Computed values

MoSeS in P$\bar{3}$m1, trigonal / optB86b-vdW / formation energy: -0.81 eV per atom
Au$_6$Mg$_{12}$Ba in R$\bar{3}$m, rhombohedral / r²SCAN / bulk modulus: 46 GPa
IrCa$_2$O$_4$ in P$\bar{6}$2m, hexagonal, (10$\bar{1}$0) surface / r²SCAN / work function: 4.23 eV
CdBa$_2$As$_2$ in Ibam, orthorhombic / r²SCAN / electronic permittivity by r2SCAN: 8.96
RhSr$_2$ in P$\bar{3}$m1, trigonal / r²SCAN / density: 4.04 g/cm³ / energy above competing phases: 132 meV/atom / cohesive energy: 3.08 eV/atom / states at Fermi level: 0.54 per eV per atom
MnPrO$_4$ in I4$_1$/amd, tetragonal / HSE06 (remark: 4f levels left out) / calculated band gap: 3.22 eV
Ga$_6$La$_4$O$_{15}$ in Ima2, orthorhombic, Cl at an interstitial site ($\mathrm{Cl_{i}}$) / r2SCAN, against HSE06's band edges / defect's acceptor level, above the valence-band top: 1.36 eV / defect's deepest level, from the nearer band edge: 1.36 eV
Nb6GaSn in Pm-3 / r²SCAN / formation energy: -0.21 eV per atom
ErNaS$_2$ in I4$_1$/amd, tetragonal / r2SCAN+rVV10 / volume: 21.3 Å³ per atom [experimental value: ErNaS2 (R-3m): volume 22.37 Å³/atom (diffraction)]
SnIn$_2$MgAs$_4$ in I$\bar{4}$2m, tetragonal, S at an interstitial site ($\mathrm{S_{i}}$) / the study of a defect (r2SCAN+rVV10, against HSE06's band edges) / defect's formation energy in mid-gap, under the growth that favours it: 2.85 eV / interstitial's formation energy in mid-gap, from its element: 0.85 eV
Ti$_4$Li$_2$O$_9$ in P$\bar{3}$c1, trigonal / r²SCAN / formation energy: -3.15 eV per atom
Mo$_6$RbSe$_7$ in R$\bar{3}$, rhombohedral / r²SCAN / bulk modulus: 34 GPa